First-principles data

At the PBE level, WMo3S3Se5 (space group P3m1) (strained +3% in shear between [0001] and [1-100]) (remark: doubtful: the gap is so narrow that the bands may be inverted) shows a reciprocal of the direction-averaged inverse hole effective mass of 1.120 m0.
According to BLYP, an isolated sheet of VOBr has a DOS within ~0.2 eV of EF of 0.831 states/eV per atom, a spin polarisation near the Fermi level of 100 % and a max. atomic spin moment ms of 1.872 μ_B.
At the r²SCAN+rVV10 level, SrScCuS3 (space group Cmcm) (on the lattice of SrLuCuS3) shows an electron effective mass m* of 0.78 m0.
In experiments on PbTiO3 (P4mm), the volume is 12.63 Å³/atom (diffraction). At the LDA level, cubic PbTiO3 shows a cell volume per atom of 12 A^3/atom.
According to PBE+D3(BJ), α-NaAlO2 has a computed band-gap energy of 4.7 eV.
At the PBE+D3(BJ) level, LaVSe2Te2 (space group P-6m2) shows a cell volume per atom of 27 A^3/atom.
When HfS2 (P-3m1) is measured, the band gap is 1.9 eV. According to PBEsol, HfS2 (space group Fd-3m) has a computed band-gap energy of 0.4 eV.
At the PBEsol level, AlTaO4 (space group Pbcn) (+0.5% biaxial strain in the (010) plane) shows an energy relative to the unstrained structure of 0.592 meV/atom and a mean biaxial stress (tension positive) of 2.220 GPa.
At the MACE-MPA-0 (machine-learned potential) level, SnGe2SiO8 (space group C2/m) shows a cell volume per atom of 10 A^3/atom.
According to PBEsol, TaZrCN (space group P3m1) has a bulk modulus K of 268 GPa.
According to PBE, LaYO3 (space group P3m1) has a Hill shear modulus of 30.77 GPa, an E_Hill of 85.08 GPa, an elastic tensor component C11 of 206.1 GPa, an elastic tensor component C12 of 131.1 GPa and an elastic tensor component C13 of 78.98 GPa.
According to PBE, Y2HfTiO7 (space group Cm) has a ΔEf of -3.3 eV per atom.
At the PBEsol level, MnNi2TiO6 (space group R3) shows an electron effective mass m* of 2.12 m0.
At the GFN1-xTB (tight binding) level, CdPb3Te4 (space group Pm-3m) ((001) biaxial strain, ε = +2.4%) shows an energy relative to the unstrained structure of 25.11 meV/atom and a mean biaxial stress (tension positive) of 5.176 GPa.
According to r²SCAN, AlB5N4Sb2 (space group P3m1) has a DOS within ~0.4 eV of EF of 0.353 states/eV per atom.
Experimentally, unstrained CoFe (Pm-3m) has an ordered moment of 2.9 μB (for Fe, ordered alloy, neutron diffraction and magnetometer). At the WC level, CoFe (space group Cmmm) (+3% axial strain in the [100] direction) shows a DOS within ~0.2 eV of EF of 0.913 states/eV per atom, a mean Fermi velocity ⟨vF⟩ of 3.632 10⁵ m/s, a spin polarisation near the Fermi level of -60.90 % and a max. atomic spin moment ms of 2.589 μ_B.
According to PBE, CuInO2 (space group P4mm) (at 16 GPa) has a volume strain εV of -16.26 %.
At the Stillinger-Weber (force field) level, CdHg2S3 (space group C222) shows a lowest zone-center optical phonon frequency (negative if imaginary) of 69.80 cm-1.
At the PBE0 level, YScGaN3 (space group P3m1) shows a computed band-gap energy of 2.6 eV.
At the r²SCAN level, TaW3Ag (space group Cm) shows a cell length a of 13.36 angstrom, a cell length b of 4.585 angstrom, a c of 2.717 angstrom, a density of 16.90 g/cm^3, a mean nearest-neighbor separation of 2.717 angstrom and a cell angle beta (conventional cell) of 97.27 deg.
At the PBEsol level, YGaAlN3 (space group Imm2) (pressurized to 4 GPa) shows a cell length a of 3.058 angstrom, a cell length b of 4.550 angstrom, a c of 9.187 angstrom, a density of 5.915 g/cm^3, a mean nearest-neighbor separation of 2.072 angstrom and an average of the 6 shortest interatomic distances from the Ga site of 2.190 angstrom.
According to PBE+U, RbNa2MnF5 (space group P4/mbm) has a ΔEf of -2.8 eV per atom.
According to PBE, V2CN (space group P4/mmm) ((110) biaxial strain, ε = -0.8%) has a lowest zone-center optical phonon frequency (negative if imaginary) of 191.4 cm-1.
At the PBE level, Mn2STe (space group P-6m2) (strained +1.2% in shear between [11-20] and [0001]) (remark: doubtful) shows a DOS within ~0.2 eV of EF of 0.138 states/eV per atom.